compound  symmetry  system  method  remark  result  experimental value
orthorhombic V3O2F4  Pmn21, #31  -  PBE  doubtful: the gap is so narrow that the bands may be inverted  hole mass (harmonic mean over directions) 3.939 m_e  -
BaSr2P2O8  R-3m  +4.5% biaxial strain in the (0001) plane, other dimensions held  PBE  -  hole mass (harmonic mean over directions) 2.411 m_e; energy relative to the unstrained cell 25.31 meV/atom; mean in-plane stress, positive in tension 6.079 GPa  -
rhombohedral ScBi2AlO6  R3, #146  biaxially strained by +3% in the (0001) plane  SCAN  doubtful  hole mass (harmonic mean over directions) 2.399 m_e  -
monoclinic InGa2AlO6  Cm, #8  -2% uniaxial deformation along [001]  LDA  doubtful  hole mass (harmonic mean over directions) 0.847 m_e  -
Zn2TiSnO6  R3  +1.5% uniaxial strain along [0001]  PBEsol  doubtful  hole mass (harmonic mean over directions) 3.625 m_e  -
cubic MgPb2TeO6  -  biaxially strained by -0.75% in the (001) plane  r2SCAN  doubtful  hole mass (harmonic mean over directions) 0.684 m_e  -
orthorhombic CaPbHf2O6  Amm2, #38  -  PBEsol  -  hole mass (harmonic mean over directions) 0.610 m_e  -
tetragonal ordered Hf0.5Zr0.5Se2  P-4m2, #115  -  GLLB-SC  doubtful  hole mass (harmonic mean over directions) 0.531 m_e  -
orthorhombic ordered SnS0.5Se0.5  Pmn21, #31  biaxially strained by +1.5% in the (010) plane  LDA  -  hole mass (harmonic mean over directions) 0.286 m_e  -
δ-GaSe  P63mc  +1% uniaxial strain along [11-20], other dimensions held  r2SCAN+D3(BJ)  -  hole mass (harmonic mean over directions) 0.305 m_e; energy relative to the unstrained cell 0.683 meV/atom; uniaxial stress, positive in tension 1.018 GPa  GaSe (P63mc): hole mass 2.16 m_e (film, 1 layer, in the basal plane, room-temperature ARPES)
monoclinic ordered CdS0.25Se0.75  Cm, #8  +2% uniaxial deformation along [010]  RPBE  -  hole mass (harmonic mean over directions) 0.262 m_e; energy relative to the unstrained cell 1.505 meV/atom; uniaxial stress, positive in tension 0.817 GPa  -
monoclinic MgZnW2O8  P2, #3  biaxially strained by -2% in the (001) plane  PBE  doubtful  hole mass (harmonic mean over directions) 2.285 m_e  -